Calculated properties

CaAuAs (Amm2, No. 38) | TM | V/N 22 A^3/atom
thortveitite (Sc2Si2O7) (C2/m), +3% biaxial strain in the (100) plane | r²SCAN | total (electronic + ionic) dielectric constant 10
Mg2Nb2S7 (C2/m, No. 12) | HSE | calculated minimum direct energy gap 1.535 eV
Co2PtNi (I4/mmm, No. 139) | HISS | magnetic moment 1.4 μB per atom
ordered TiSi0.75Ge0.25 (C2/m, No. 12) | PET-MAD-S 1.6 (machine-learned potential) | G_Hill 39.65 GPa | Hill Young's modulus EH 107.7 GPa | VRH Poisson's ratio 0.358 | longitudinal wave speed cL in a polycrystal 6.068 km s⁻¹ | shear sound speed (polycrystalline) 2.856 km s⁻¹ | Debye temperature derived from elastic moduli 389.1 K
Sn4TiS4Se6 (P3m1), at 1 GPa | CAM-B3LYP | calculated energy gap 3.4 eV
ordered Sn0.5Ge1.5C (Cm, No. 8), at 8 GPa | r²SCAN | near-Fermi-level density of states (DOS, window half-width ≈ 0.2 eV) 0.238 states/eV per atom
Pd3PtGe4 (Pm, No. 6) | GGA-PBEsol | bulk modulus B 150 GPa
Ca2Au2AsSb (P3m1, No. 156) | OFR2 | near-Fermi-level density of states (DOS, window half-width ≈ 0.2 eV) 0.066 states/eV per atom
BaSr2O3 (Immm) | r²SCAN | V/N 20 A^3/atom
Co3Pd (Immm, No. 71) | GAM | near-Fermi-level density of states (DOS, window half-width ≈ 0.4 eV) 1.164 states/eV per atom | spin polarization around the Fermi energy -77.63 % | maximum local spin moment 1.990 μB
FeCo5Ge2 (I4/mmm, No. 139) | GGA-PBEsol | enthalpy of formation -0.1 eV per atom
NaAlSnTeSe3 (P1), at 6 GPa | r²SCAN+D3(BJ)-ATM | relative permittivity εr (electronic contribution, averaged over directions) 6.941 | zero-frequency electronic refractive index (directional average) 2.635
ZrAgCd2 (P4/mmm, No. 123) | HSE | calculated energy gap 0.0 eV
Ba2AlGa3Te8 (P-42m, No. 111) | N12 | enthalpy of formation -0.8 eV per atom
YWO4 (Cmmm, No. 65), -3% biaxial strain in the (001) plane | HSE | near-Fermi-level density of states (DOS, window half-width ≈ 0.2 eV) 0.359 states/eV per atom | energy relative to the unstrained structure 18.75 meV per atom | mean in-plane stress σ∥ (positive = tensile) -8.509 GPa
Ag2Fe2SeTe3 (C2, No. 5) | r²SCAN (remark: not the ground state) | average distance from the Fe site to its 4 nearest neighbors 2.558 Å
ordered Ti2In0.5Ga0.5 (C2/m, No. 12) | MACE-MPA-0 (machine-learned potential) | frequency of the lowest Γ-point optical mode (negative values denote imaginary frequencies) 78.39 cm⁻¹
MgNb2O6 (Amm2, No. 38), on the lattice of MgV2O6 | HISS | calculated energy gap 5.7 eV [measured: unstrained MgNb2O6 (Pbcn): optical gap = 4.2 eV (single crystal, 15 K, optical absorption edge)]
BaSr3Ag4Sb4 (C2/m) | GGA-PBEsol | enthalpy of formation -0.8 eV per atom
TeO3 (P6_322, No. 182) | PET-OMAD-S (machine-learned potential) | V/N 12 A^3/atom [measured: TeO3 (R-3c): volume = 11.35 Å³/atom (diffraction)]
In4AlP4Sb (R3m) | GGA-PBEsol | bulk modulus B 62 GPa
K2CaSnO4 (P2/m, No. 10) | r²SCAN | V/N 15 A^3/atom
RhCu2 (P-3m1, No. 164) | GGA-PBEsol (remark: without LO-TO splitting) | top zone-centre optical mode 252 cm⁻¹
gray antimony (Sb) | optB88-vdW | V/N 32 A^3/atom [measured: volume = 30.20 Å³/atom (diffraction)]
HfZn2Si (P4/mmm, No. 123) | GGA-PBEsol | bulk modulus B 125 GPa
Sc2InAlN4 (R3m) | PET-OMAD-S (machine-learned potential) | frequency of the lowest Γ-point optical mode (negative values denote imaginary frequencies) 111.8 cm⁻¹
K2NaInBr4 (P2/m, No. 10) | SevenNet-l3i5 (machine-learned potential) | enthalpy of formation -1.5 eV per atom
ZrVN (P3m1, No. 156) | r²SCAN+SOC | near-Fermi-level density of states (DOS, window half-width ≈ 0.2 eV) 0.470 states/eV per atom | avg. Fermi velocity vF 2.473 10⁵ m/s
CsKSe6At2 (R3, No. 146) | PET-MAD-S 1.6 (machine-learned potential) | second-order elastic constant C11 11.52 GPa | second-order elastic constant C12 12.69 GPa | second-order elastic constant C13 4.63 GPa | second-order elastic constant C33 5.80 GPa | second-order elastic constant C44 0.93 GPa
Mg2Co3Ga (R-3m, No. 166), -1% biaxial strain in the (0001) plane | SevenNet-l3i5 (machine-learned potential) | energy relative to the unstrained structure 1.589 meV per atom | mean in-plane stress σ∥ (positive = tensile) -1.857 GPa
MoS3 (Imma, No. 74) | r²SCAN-L | near-Fermi-level density of states (DOS, window half-width ≈ 0.2 eV) 0.703 states/eV per atom